Calculated properties

r2SCAN gives tetragonal Ag1 Ga1 O4 Sn1 (No. 82) (remark: doubtful) a static dielectric constant of 8.4. PBEsol predicts that 2H-YCuO2 (under biaxial strain of +1% in the (0001) plane, other dimensions fixed) has a static dielectric constant of 11.5. PBEsol predicts that monoclinic Mg1 O5 Si1 Sn1 (No. 9) has a static dielectric constant of 8.6. PBEsol predicts that MgS (R3m) has a static dielectric constant of 6.7. Experiment gives MgS (rock salt, Fm-3m) a static permittivity of 11. r2SCAN predicts that cubic Ca1 F2 (No. 225) has a static dielectric constant of 7.2. Experimentally, Ca1 F2 (Fm-3m) has a static permittivity of 6.81 (fluorite). PBEsol predicts that Hf2SnSiO8 (Cmm2) (remark: doubtful: two programs disagree under PBEsol) has a static dielectric constant of 29.8. r2SCAN gives AlGa2P2Sb (Cm) (+2% biaxial strain in the (100) plane) (remark: doubtful) a static dielectric constant of 12.6. r2SCAN gives monoclinic Br3 Cd1 (No. 5) (remark: doubtful: it relaxed to a cell whose proportions differ from the given one's by over 8%) a static dielectric constant of 6.7. r2SCAN gives orthorhombic Be1 Cd3 Te4 (No. 38) a static dielectric constant of 10.6. PBEsol gives hexagonal Fr1 Lu1 Se2 (No. 194) a static dielectric constant of 13.5. r2SCAN+D3(BJ) predicts that tetragonal ordered Mg0.6Zn0.4Se (No. 119) has a static dielectric constant of 7.6. PBEsol predicts that orthorhombic F1 Te1 Y1 (No. 63) has a static dielectric constant of 14.8. r2SCAN predicts that tetragonal Cd1 F2 (No. 136) has a static dielectric constant of 7.2. Measurements on Cd1 F2 (Fm-3m) find a static permittivity of 8.33 (300 K, at 0.1-10 MHz). r2SCAN predicts that hexagonal Ac1 H1 Na1 Sb1 (No. 187) (remark: doubtful) has a static dielectric constant of 24.2. r2SCAN predicts that monoclinic Br1 Ca4 Cl1 H6 (No. 12) (-0.75% isotropic strain within the (010) plane) has a static dielectric constant of 13.1. PBEsol gives SrB2Se4 (Cccm) a static dielectric constant of 9.1. PBEsol predicts that triclinic Cs2 K1 La3 Se3 Te3 (No. 1) has a static dielectric constant of 14.0. PBEsol gives scheelite-type ScVO4 (I41/a) (-1.5% biaxial strain in the (001) plane) a static dielectric constant of 21.6. r2SCAN gives tetragonal scheelite BiVO4 (No. 88) (+1% isotropic strain within the (001) plane) a static dielectric constant of 93.3. In the lab, unstrained BiVO4 (C2/c) shows a static permittivity of 68 (polycrystal, microwave measurement at 5 GHz). PBEsol predicts that hexagonal C1 Cu1 N1 S1 (No. 186) (+0.5% isotropic strain within the (10-10) plane) has a static dielectric constant of 5.6. PBEsol+D3(BJ) predicts that tetragonal Be1 Cd2 S4 Zn1 (No. 111) has a static dielectric constant of 9.1. PBEsol predicts that rhombohedral B2 Ba1 O6 Sn1 (No. 148) has a static dielectric constant of 11.0. Measurements on it find a static permittivity of 8.5 (dolomite type, ceramic, at 1 MHz). PBEsol gives rhombohedral Ag1 F6 Sb1 (No. 148) a static dielectric constant of 4.7. PBEsol gives trigonal I1 O6 Sc1 Sn1 (No. 149) (remark: doubtful: two programs disagree under PBEsol) a static dielectric constant of 33.4.